According to MACE-MPA-0 (machine-learned potential), ordered Sn$_{0.125}$Ge$_{0.125}$Si$_{0.75}$ (P3m1) ((1,1) superlattice) has a volume of 22.6 Å³/atom.

According to DFT (PBE), BaSrZrSnO6 (Pmm2) (2 + 2 superlattice) has a volume of 14.6 Å³/atom.

Experiment gives Mn1 Ni1 (P4/mmm) a volume of 11.89 Å³/atom (diffraction). According to SevenNet-l3i5 (machine-learned potential), Mn1 Ni1 (P-6m2) has a volume of 10.8 Å³/atom.

At the DFT (PBEsol) level, MgZnTe2 (P3m1) shows a volume of 30.5 Å³/atom.

At the PET-OMat-S (machine-learned potential) level, C1 Cr1 Fe1 N1 (P3m1) ((1,1) superlattice) shows a volume of 9.5 Å³/atom.

At the DFT (PBEsol) level, C1 N1 Zr2 (P-6m2) ((4,4) superlattice) shows a volume of 12.3 Å³/atom.

When Sr2ZnMoO6 (I4/m) is measured, the volume is 12.46 Å³/atom (diffraction). At the DFT-LDA level, cubic double perovskite Sr$_{2}$ZnMoO$_{6}$ shows a volume of 11.9 Å³/atom.

According to MS2, Al1 As1 Ga1 In1 P2 (Pmm2) ((1,1) superlattice) has a volume of 22.9 Å³/atom.

At the DFT (PBEsol) level, B2 Fe1 Ni1 (Pmc2$_{1}$) shows a volume of 7.7 Å³/atom.

Experiment gives Mo (Im-3m) a volume of 15.59 Å³/atom (diffraction). At the EAM (force field) level, molybdenum shows a volume of 15.6 Å³/atom.

At the DFT (PBEsol) level, Hf1 Mo1 N2 (P-6m2) shows a volume of 10.6 Å³/atom.

According to DFT-LDA, ZrNbC2 (P4/mmm) has a volume of 11.5 Å³/atom.

According to DFT (PBE), TaWMo2P4 (Pmm2) has a volume of 14.9 Å³/atom.

At the GFN1-xTB (tight binding) level, GaAlP2 (P-4m2) shows a volume of 21.9 Å³/atom.

At the DFT (PBE) level, Ag1 F6 Mg2 Rb1 (P4/mmm) ((1,1) superlattice) shows a volume of 13.3 Å³/atom.

According to DFT (PBEsol), Pd1 Ru1 (R-3m) ((1,1) superlattice) has a volume of 13.9 Å³/atom.

According to PET-OMAD-S (machine-learned potential), C1 N2 Nb2 Ti1 (Pm) has a volume of 11.1 Å³/atom.

Experimentally, PdGe (Pnma) has a volume of 15.75 Å³/atom (diffraction). At the PET-OMAD-S (machine-learned potential) level, MnP-type palladium monogermanide shows a volume of 15.8 Å³/atom.

At the DFT (PBEsol) level, Au1 Li1 Mg2 (R-3m) ((4,4) superlattice) shows a volume of 18.0 Å³/atom.

According to PET-MAD-S 1.6 (machine-learned potential), Cr1 Mo1 (Cmmm) ((1,1) superlattice) has a volume of 13.6 Å³/atom.

At the DFT-LDA level, TiVCrN3 (P-3m1) shows a volume of 8.5 Å³/atom.

At the DFT (PBEsol) level, Ga1 Sn1 Ti4 (P-6m2) ((1,1) superlattice) shows a volume of 16.7 Å³/atom.

At the MACE-MPA-0 (machine-learned potential) level, ordered Al$_{0.5}$Ga$_{0.5}$N (Pmn2$_{1}$) ((4,4) superlattice) shows a volume of 11.2 Å³/atom.

At the EAM (force field) level, PtAu (P4/mmm) (3 + 3 superlattice) shows a volume of 16.1 Å³/atom.

At the PBE+D3(BJ) level, S2 Sn1 Te2 Ti1 (P3m1) shows a volume of 24.2 Å³/atom.

At the DFT (PBEsol) level, As2 S1 Sc2 Se1 Zr1 (Pmm2) ((2,2) superlattice) shows a volume of 21.3 Å³/atom.

At the DFT (PBEsol) level, As1 Ca1 Cd1 H1 (P4/mmm) ((1,1) superlattice) shows a volume of 19.5 Å³/atom.

According to DFT (PBEsol), Pt1 Se1 Te1 (P3m1) has a volume of 21.8 Å³/atom.

As measured, ZrN (Fm-3m) has a volume of 11.99 Å³/atom (diffraction). At the PW91 level, zirconium(III) nitride (P6$_{3}$/mmc) shows a volume of 12.0 Å³/atom.

At the DFT (PBE) level, C1 Co3 Zn1 (Pm-3m) shows a volume of 10.4 Å³/atom.

According to DFT (r2SCAN), ordered ZnSe$_{0.5}$S$_{0.5}$ (Cm) has a volume of 21.1 Å³/atom.

At the AM05 level, zinc-blende Si$_{0.5}$Ge$_{0.5}$ (F-43m) ((1,1) superlattice) shows a volume of 21.3 Å³/atom.